First-principles data

With HSE06 hybrid DFT, we obtain for Ba<sub>2</sub>YPaO<sub>6</sub> [Fm-3m] (at 10 GPa) a calculated band gap of 5.47 eV.
In the lab, Ba0.5Sr0.5TiO3 (alloy, Pm-3m) shows an optical gap of 3.2 eV (film, spin-coated at 8000 rpm on Si, annealed at 850 C, Tauc plot from reflectance). Calculations on BaSrTi2O6 [Amm2] (+3% biaxial strain in the (001) plane, other dimensions held) with HSE06 hybrid DFT yield a calculated band gap of 3.58 eV.
Calculations on vacancy-ordered double perovskite Rb<sub>2</sub>PdCl<sub>6</sub> [Fm-3m] with GW (G0W0 from PBE) yield a calculated band gap of 3.59 eV.
Calculations on Co<sub>3</sub>IrSi<sub>8</sub> [C2/m] with GGA-PBEsol yield a calculated band gap of 0.00 eV.
With GGA-PBE, we obtain for Pd<sub>3</sub>Rh<sub>3</sub>SbBi<sub>5</sub> [Cm] (-1.2% axial strain in the [010] direction) a calculated band gap of 0.00 eV.
In experiments on unstrained ZnIn2S4 (hexagonal, P63mc), the band gap is 2.4 eV (powder, UV-vis diffuse reflectance). With HSE06+D3(BJ)-ATM, we obtain for ZnIn2S4 [P63mc] (-3% uniaxial strain along [1-100], other dimensions held) a calculated band gap of 1.01 eV.
With GGA-PBE, we obtain for Cs<sub>2</sub>LiSbBr<sub>6</sub> [Amm2] (+1.5% [001]/[100] shear strain) a calculated band gap of 0.59 eV.
With HSE06 hybrid DFT, we obtain for B<sub>6</sub>N<sub>5</sub>As [Cm] a calculated band gap of 1.41 eV.
Calculations on LaBrCl<sub>2</sub> [Pm] with PBEsol0 yield a calculated band gap of 5.85 eV.
Calculations on Zn2CdPb [F-43m] with GGA-PBEsol yield a calculated band gap of 0.00 eV.
With HSEsol, we obtain for ordered Sn<sub>0.2</sub>Si<sub>0.3</sub>Ge<sub>0.5</sub> [I-4m2] (+3% (100) biaxial strain, out-of-plane dimension fixed) (remark: doubtful: the step to a band edge, which was taken from another method's bands, may not hold here) a calculated band gap of 0.27 eV.
When unstrained SiO2 (α-quartz, P3121) is measured, the band gap is 8.9 eV. Calculations on orthorhombic tridymite (SiO<sub>2</sub>) [C222<sub>1</sub>] (uniaxially strained by +1.5% along [100], zero transverse strain) with HSE06@PBE yield a calculated band gap of 7.31 eV.
In experiments on unstrained Zr0.5Ti0.5O2 (alloy, Pbcn), the band gap is 3.65 eV (diffuse reflectance at room temperature). Calculations on ordered Zr<sub>0.5</sub>Ti<sub>0.5</sub>O<sub>2</sub> [Cmmm] (+1% biaxial strain parallel to (001)) with r2SCANh yield a calculated band gap of 3.31 eV.
With r2SCAN meta-GGA, we obtain for ZrVSe<sub>4</sub> [Pc] (-3.6% biaxial strain parallel to (001)) a calculated band gap of 0.00 eV.
Calculations on Nb<sub>3</sub>Mo<sub>3</sub>AgAl [Pmm2] (+2.4% axial strain in the [010] direction) with WC yield a calculated band gap of 0.00 eV.
Calculations on TiO [P4<sub>2</sub>/mmc] (at 10 GPa) with DFT-LDA yield a calculated band gap of 0.00 eV.